{"formula": "Sr2Mg2Pt2Si3Ge", "sg": "C2, monoclinic", "xc": "HSE03", "volume [Å³/atom]": 19.7}
{"formula": "c-trihafnium tetranitride", "measured": "volume 10.75 Å³/atom (diffraction)", "xc": "MS1", "volume [Å³/atom]": 10.6}
{"formula": "titanium tungsten vanadium carbide TiWVC3", "sg": "P3m1, trigonal", "case": "(10-10)-plane biaxial strain: +0.5%", "xc": "r2SCAN meta-GGA", "volume [Å³/atom]": 9.9}
{"formula": "CaLa2Se4", "sg": "Fd-3m", "xc": "PET-MAD-S 1.6 (machine-learned potential)", "volume [Å³/atom]": 34.2}
{"formula": "GaCl3", "sg": "P-1", "measured": "GaCl3 (C2/m): volume 29.31 Å³/atom (diffraction)", "xc": "HSE06+D3", "volume [Å³/atom]": 30.8}
{"formula": "titanium niobium antimonide TiNb5Sb2", "sg": "P-4m2, tetragonal", "xc": "DFT (PBEsol)", "volume [Å³/atom]": 17.8}
{"formula": "intermetallic Pt3Rh", "sg": "Pm-3m, cubic", "xc": "DFT (PBEsol)", "volume [Å³/atom]": 14.6}
{"formula": "Mg2Au2Al", "sg": "C2/m", "xc": "r2SCAN meta-GGA", "volume [Å³/atom]": 18.7}
{"formula": "rubidium potassium sodium antimonide RbKNaSb", "sg": "P6_3mc, hexagonal", "xc": "DFT (PBEsol)", "volume [Å³/atom]": 38.4}
{"formula": "calcium indium oxide Ca3InO", "sg": "Pm-3m, cubic", "xc": "DFT (PBEsol)", "volume [Å³/atom]": 22.3}
{"formula": "Hg2GeSiAs4", "sg": "I-4, tetragonal", "case": "under uniaxial strain of -1% in the [001] direction", "xc": "PBEsol+D3", "volume [Å³/atom]": 23.9}
{"formula": "GaMoO4F", "sg": "P4/nmm", "case": "at 4 GPa", "xc": "HSE12s", "volume [Å³/atom]": 12.5}